Calculated properties

formula, symmetry, system, functional, result, experiment
hcp nickel, "P63/mmc, hexagonal", -, GGA-PBE, VRH Poisson's ratio 0.324; longitudinal sound speed in the polycrystalline material 5.788 km/s; transverse wave speed cT in a polycrystalline solid 2.951 km/s; Debye temperature from elastic wave velocities 444.0 K, "Ni (Fm-3m): longitudinal speed of sound = 6.04 km/s (polycrystal, 295 K), transverse speed of sound = 3000 m/s (298 K), Debye temperature = 450 K (low-temperature value); Ni (phase not stated): Poisson's ratio = 0.31 (298 K, typical handbook value, wrought metal)"
silver (Ag), -, -, PBE+SOC, VRH Poisson's ratio 0.365; longitudinal sound speed in the polycrystalline material 3.566 km/s; transverse wave speed cT in a polycrystalline solid 1.646 km/s; Debye temperature from elastic wave velocities 210.7 K, "Poisson's ratio = 0.366 (300 K), longitudinal speed of sound = 3600 m/s (typical value), transverse speed of sound = 1.6 km/s (isotropic), Debye temperature = 226 K"
zinc-blende ZnS, "F-43m, cubic", -, GGA-PBE, VRH Poisson's ratio 0.292; longitudinal sound speed in the polycrystalline material 5.295 km/s; transverse wave speed cT in a polycrystalline solid 2.868 km/s; Debye temperature from elastic wave velocities 349.8 K, "Poisson's ratio = 0.31 (sphalerite, isotropic polycrystal average), longitudinal speed of sound = 5.38 km/s (sphalerite), transverse speed of sound = 2.78 km/s (from the shear modulus and density), Debye temperature = 315 K (cubic, 300 K)"
rock-salt indium nitride, "Fm-3m, cubic", -, WC, VRH Poisson's ratio 0.256; longitudinal sound speed in the polycrystalline material 6.090 km/s; transverse wave speed cT in a polycrystalline solid 3.488 km/s; Debye temperature from elastic wave velocities 496.3 K, "InN (wurtzite, P63mc): Debye temperature = 660 K (calorimetric, calorimetry)"
ordered Hf0.75Zr0.25N, "Pm-3m, cubic", -, revPBE, VRH Poisson's ratio 0.255; longitudinal sound speed in the polycrystalline material 6.200 km/s; transverse wave speed cT in a polycrystalline solid 3.557 km/s; Debye temperature from elastic wave velocities 515.0 K, -
CaTaO3, "Pm-3m, cubic", -, optB88-vdW, VRH Poisson's ratio 0.343; longitudinal sound speed in the polycrystalline material 6.437 km/s; transverse wave speed cT in a polycrystalline solid 3.149 km/s; Debye temperature from elastic wave velocities 449.0 K, -
silicon nitride (Si3N4), "Fd-3m, cubic", on the lattice of Ge3N4, GGA-PBEsol, VRH Poisson's ratio 0.050; longitudinal sound speed in the polycrystalline material 10.09 km/s; transverse wave speed cT in a polycrystalline solid 6.944 km/s; Debye temperature from elastic wave velocities 1046 K, "unstrained Si3N4 (amorphous): Debye temperature = 985 K; unstrained Si3N4 (phase not stated): Poisson's ratio = 0.24 (ceramic, sintered), longitudinal speed of sound = 11 km/s (ceramic, 298 K, hot-pressed), transverse speed of sound = 6.25 km/s (ceramic)"
half-Heusler zirconium nickel tin, -, -, GGA-PBE, VRH Poisson's ratio 0.255; longitudinal sound speed in the polycrystalline material 5.410 km/s; transverse wave speed cT in a polycrystalline solid 3.101 km/s; Debye temperature from elastic wave velocities 381.7 K, "Poisson's ratio = 0.249 (half-Heusler, polycrystal, RUS), Debye temperature = 398 K (from elastic constants, speeds of sound)"
B1 scandium nitride, -, -, GGA-PBEsol, VRH Poisson's ratio 0.190; longitudinal sound speed in the polycrystalline material 9.970 km/s; transverse wave speed cT in a polycrystalline solid 6.166 km/s; Debye temperature from elastic wave velocities 906.6 K, Debye temperature = 721 K
ScNiP, F-43m, -, WC, VRH Poisson's ratio 0.272; longitudinal sound speed in the polycrystalline material 6.971 km/s; transverse wave speed cT in a polycrystalline solid 3.901 km/s; Debye temperature from elastic wave velocities 526.5 K, -
AuCu3-type YSn3, Pm-3m, -, GGA-PBEsol, VRH Poisson's ratio 0.352; longitudinal sound speed in the polycrystalline material 3.576 km/s; transverse wave speed cT in a polycrystalline solid 1.708 km/s; Debye temperature from elastic wave velocities 195.8 K, Debye temperature = 210 K (calorimetric)
silicon (Si), -, -, GGA-PBE, VRH Poisson's ratio 0.215; empirical Vickers hardness estimate 9.464 GPa; longitudinal sound speed in the polycrystalline material 8.695 km/s; transverse wave speed cT in a polycrystalline solid 5.242 km/s; Debye temperature from elastic wave velocities 631.1 K, "Poisson's ratio = 0.27 (298 K), Knoop hardness = 1100 kgf/mm² (298 K), longitudinal speed of sound = 8433 m/s (diamond structure), transverse speed of sound = 5.84 km/s, Debye temperature = 640 K (diamond, 300 K)"
ordered Ba0.5Ca0.5SnO3, "Fm-3m, cubic", -, GGA-PBEsol, VRH Poisson's ratio 0.248; longitudinal sound speed in the polycrystalline material 6.714 km/s; transverse wave speed cT in a polycrystalline solid 3.886 km/s; Debye temperature from elastic wave velocities 538.0 K, -
rock-salt lead telluride, -, -, GGA-PBEsol, VRH Poisson's ratio 0.247; longitudinal sound speed in the polycrystalline material 3.135 km/s; transverse wave speed cT in a polycrystalline solid 1.818 km/s; Debye temperature from elastic wave velocities 186.7 K, "Poisson's ratio = 0.28 (300 K, ultrasonic pulse-echo), longitudinal speed of sound = 2910 m/s (300 K, ultrasonic pulse-echo), transverse speed of sound = 1600 m/s (NaCl type), Debye temperature = 176.7 K (rock salt, 0 K, from elastic constants, ultrasonic wave velocity)"
lithium hydride (LiH), "Fm-3m, cubic", -, GGA-PBEsol, VRH Poisson's ratio 0.068; longitudinal sound speed in the polycrystalline material 10.82 km/s; transverse wave speed cT in a polycrystalline solid 7.367 km/s; Debye temperature from elastic wave velocities 1204 K, "Poisson's ratio = 0.089 (polycrystal, 298 K, 7Li isotope, Voigt average of single-crystal constants, ultrasound), longitudinal speed of sound = 10.67 km/s (polycrystal, 298 K, 6Li isotope, ultrasound), transverse speed of sound = 6.83 km/s (polycrystal, 298 K, 7Li isotope, Voigt average of single-crystal constants, ultrasound), Debye temperature = 1190 K (calorimetric, 7LiH, low-temperature value)"
cesium hydride (CsH), "Pm-3m, cubic", -, GGA-PBE, VRH Poisson's ratio 0.251; longitudinal sound speed in the polycrystalline material 2.490 km/s; transverse wave speed cT in a polycrystalline solid 1.436 km/s; Debye temperature from elastic wave velocities 155.9 K, -
La3AlGe, Pm-3m, -, GGA-PBE, VRH Poisson's ratio 0.279; longitudinal sound speed in the polycrystalline material 3.777 km/s; transverse wave speed cT in a polycrystalline solid 2.091 km/s; Debye temperature from elastic wave velocities 207.2 K, -
B2 IrAl, -, -, r²SCAN, VRH Poisson's ratio 0.309; longitudinal sound speed in the polycrystalline material 5.449 km/s; transverse wave speed cT in a polycrystalline solid 2.866 km/s; Debye temperature from elastic wave velocities 401.6 K, -
rock-salt magnesium selenide, "Fm-3m, cubic", -, GGA-PBE, VRH Poisson's ratio 0.222; longitudinal sound speed in the polycrystalline material 5.322 km/s; transverse wave speed cT in a polycrystalline solid 3.182 km/s; Debye temperature from elastic wave velocities 380.7 K, -
zinc-blende copper(I) chloride, "F-43m, cubic", -, rSCAN, VRH Poisson's ratio 0.429; longitudinal sound speed in the polycrystalline material 4.038 km/s; transverse wave speed cT in a polycrystalline solid 1.423 km/s; Debye temperature from elastic wave velocities 179.7 K, "Poisson's ratio = 0.396 (zincblende, Hill average from single-crystal stiffnesses, ultrasonic pulse), longitudinal speed of sound = 3.512 km/s (zincblende, Hill average from single-crystal stiffnesses, ultrasonic pulse), transverse speed of sound = 1.456 km/s (zincblende, Hill average from single-crystal stiffnesses, ultrasonic pulse), Debye temperature = 240 K (sphalerite, 300 K)"
zinc indium sulfide (ZnIn2S4), "Fd-3m, cubic", on the lattice of NiIn2S4, GGA-PBEsol, VRH Poisson's ratio 0.364; longitudinal sound speed in the polycrystalline material 5.315 km/s; transverse wave speed cT in a polycrystalline solid 2.456 km/s; Debye temperature from elastic wave velocities 303.9 K, -
cubic scandium fluoride, -, -, GGA-PBEsol, VRH Poisson's ratio 0.306; longitudinal sound speed in the polycrystalline material 7.682 km/s; transverse wave speed cT in a polycrystalline solid 4.059 km/s; Debye temperature from elastic wave velocities 533.8 K, -
TiGeSi4N8, F-43m, -, GFN1-xTB (tight binding), VRH Poisson's ratio 0.228; longitudinal sound speed in the polycrystalline material 9.227 km/s; transverse wave speed cT in a polycrystalline solid 5.476 km/s; Debye temperature from elastic wave velocities 857.6 K, -
α-CsSnI3, Pm-3m, -, r²SCAN, VRH Poisson's ratio 0.285; longitudinal sound speed in the polycrystalline material 2.601 km/s; transverse wave speed cT in a polycrystalline solid 1.426 km/s; Debye temperature from elastic wave velocities 129.6 K, -
AuCu3-type ScIn3, Pm-3m, -, GGA-PBEsol, VRH Poisson's ratio 0.319; longitudinal sound speed in the polycrystalline material 3.726 km/s; transverse wave speed cT in a polycrystalline solid 1.921 km/s; Debye temperature from elastic wave velocities 228.1 K, -
gallium arsenide (GaAs), -, on the lattice of GaP, DFT-LDA, VRH Poisson's ratio 0.324; longitudinal sound speed in the polycrystalline material 5.553 km/s; transverse wave speed cT in a polycrystalline solid 2.834 km/s; Debye temperature from elastic wave velocities 350.0 K, "unstrained GaAs (F-43m): Poisson's ratio = 0.244 (isotropic average of measured elastic constants), longitudinal speed of sound = 5.09 km/s (298 K), transverse speed of sound = 3.35 km/s (single crystal, 300 K, piezoelectrically active shear mode), Debye temperature = 344 K (0 K)"
rock-salt magnesium sulfide, "Fm-3m, cubic", -, optB88-vdW, VRH Poisson's ratio 0.181; longitudinal sound speed in the polycrystalline material 7.729 km/s; transverse wave speed cT in a polycrystalline solid 4.823 km/s; Debye temperature from elastic wave velocities 603.6 K, -
rock-salt hafnium carbide, "Fm-3m, cubic", -, GGA-PBEsol, VRH Poisson's ratio 0.199; longitudinal sound speed in the polycrystalline material 6.307 km/s; transverse wave speed cT in a polycrystalline solid 3.869 km/s; Debye temperature from elastic wave velocities 550.6 K, "Poisson's ratio = 0.17 (298 K), Debye temperature = 461 K (NaCl type, 298 K, diffraction, X-ray Debye-Waller factors)"
Sc4Al3Ru, Im-3m, -, optB86b-vdW, VRH Poisson's ratio 0.257; longitudinal sound speed in the polycrystalline material 6.482 km/s; transverse wave speed cT in a polycrystalline solid 3.707 km/s; Debye temperature from elastic wave velocities 465.8 K, -
Ba3PbO, "Pm-3m, cubic", on the lattice of Sr3PbO, vdW-DF-cx, VRH Poisson's ratio 0.288; longitudinal sound speed in the polycrystalline material 4.178 km/s; transverse wave speed cT in a polycrystalline solid 2.280 km/s; Debye temperature from elastic wave velocities 252.4 K, -
MoZn3, "Pm-3m, cubic", on the lattice of TiZn3, r²SCAN, VRH Poisson's ratio 0.244; longitudinal sound speed in the polycrystalline material 5.255 km/s; transverse wave speed cT in a polycrystalline solid 3.056 km/s; Debye temperature from elastic wave velocities 413.1 K, -
Si3As4, "P-43m, cubic", -, DFT-LDA, VRH Poisson's ratio 0.237; longitudinal sound speed in the polycrystalline material 5.360 km/s; transverse wave speed cT in a polycrystalline solid 3.146 km/s; Debye temperature from elastic wave velocities 378.0 K, -